Simulation summary

HSE06 predicts that CaNi2(PO4)2 in C2/c has a maximum magnitude of the atomic-sphere moment μ(Ni) of 1.73 μ_B.
HSE06 gives CuNiGaF₆ in P3̄1c a maximum magnitude of the atomic-sphere moment μ(Ni) of 1.76 μ_B.
HSE06 gives Ca₄ZnCoSi₄O₁₄ in P4̄ a maximum magnitude of the atomic-sphere moment μ(Co) of 2.51 μ_B.
HSE06 predicts that CoFeBr₆ in C2/m has a maximum magnitude of the atomic-sphere moment μ(Fe) of 4.05 μ_B, a maximum magnitude of the atomic-sphere moment μ(Co) of 2.31 μ_B and a maximum magnitude of the atomic-sphere moment μ(Br) of 0.12 μ_B.
HSE06 gives tetragonal CuCr₂O₄ in I4₁/amd a maximum magnitude of the atomic-sphere moment μ(Cr) of 2.46 μ_B and a maximum magnitude of the atomic-sphere moment μ(Cu) of 0.74 μ_B. Measurements on it find an ordered moment of 2.61 μB (for Cr, the total of its ferrimagnetic and antiferromagnetic components, at 2 K, by neutron diffraction, on a powder) and an ordered moment of 0.85 μB (for Cu, at 2 K, by neutron diffraction, on a powder).
HSE06 predicts that Ba(O₂)₂ in P2₁/c has a maximum magnitude of the atomic-sphere moment μ(O) of 0.34 μ_B.
HSE06 predicts that Ni₃Rh₂Te₈ in C2/m has a maximum magnitude of the atomic-sphere moment μ(Ni) of 1.10 μ_B.
HSE06 gives Sr3AcV2O8 in C2 a maximum magnitude of the atomic-sphere moment μ(V) of 1.42 μ_B.
HSE06 predicts that K₂TlTiCl₆ in P1̄ has a maximum magnitude of the atomic-sphere moment μ(Ti) of 0.82 μ_B.
HSE06 gives Na₃Y₂MoO₆ in C2/m a maximum magnitude of the atomic-sphere moment μ(Mo) of 1.78 μ_B.
HSE06 gives CsZn₂CrBr₈ in R3̄ a maximum magnitude of the atomic-sphere moment μ(Cr) of 2.93 μ_B.
HSE06 predicts that Sr₂W₃O₁₀ in C2/m has a maximum magnitude of the atomic-sphere moment μ(W) of 0.31 μ_B.
HSE06 gives Fe₅Ti₃O₁₂ in P1 a maximum magnitude of the atomic-sphere moment μ(Fe) of 3.97 μ_B and a maximum magnitude of the atomic-sphere moment μ(O) of 0.12 μ_B.
HSE06 predicts that TbNi(SO₄)(OH)₃ in P2₁2₁2₁ (remark: 4f moments left out) has a maximum magnitude of the atomic-sphere moment μ(Ni) of 1.72 μ_B.
HSE06 gives Li₃MoBr₈ in P2 a maximum magnitude of the atomic-sphere moment μ(Mo) of 1.30 μ_B and a maximum magnitude of the atomic-sphere moment μ(Br) of 0.33 μ_B.
HSE06 gives V4O5F7 in P1 a maximum magnitude of the atomic-sphere moment μ(V) of 0.78 μ_B and a maximum magnitude of the atomic-sphere moment μ(O) of 0.13 μ_B.
HSE06 gives Tl₂HgAuCl₆ in C2/m a maximum magnitude of the atomic-sphere moment μ(Au) of 0.44 μ_B.
HSE06 gives CaMnInCl₅ in C2/c a maximum magnitude of the atomic-sphere moment μ(Mn) of 4.36 μ_B.
HSE06 gives AgClF₂ in P1̄ a maximum magnitude of the atomic-sphere moment μ(Ag) of 0.60 μ_B.
HSE06 gives RbAgMnCl₄ in P2₁/m a maximum magnitude of the atomic-sphere moment μ(Mn) of 4.31 μ_B.
HSE06 predicts that Rb₂NiPd₃F₁₂ in C2 has a maximum magnitude of the atomic-sphere moment μ(Ni) of 1.74 μ_B, a maximum magnitude of the atomic-sphere moment μ(Pd) of 1.43 μ_B and a maximum magnitude of the atomic-sphere moment μ(F) of 0.10 μ_B.
HSE06 gives SrNi3Pd4O12 in Im-3 a maximum magnitude of the atomic-sphere moment μ(Ni) of 1.64 μ_B.
HSE06 predicts that CoMnGaO4 in P4122 has a maximum magnitude of the atomic-sphere moment μ(Mn) of 3.35 μ_B and a maximum magnitude of the atomic-sphere moment μ(Co) of 2.51 μ_B.
HSE06 gives Ba₂InZrO₆ in P4/mmm a maximum magnitude of the atomic-sphere moment μ(O) of 0.27 μ_B.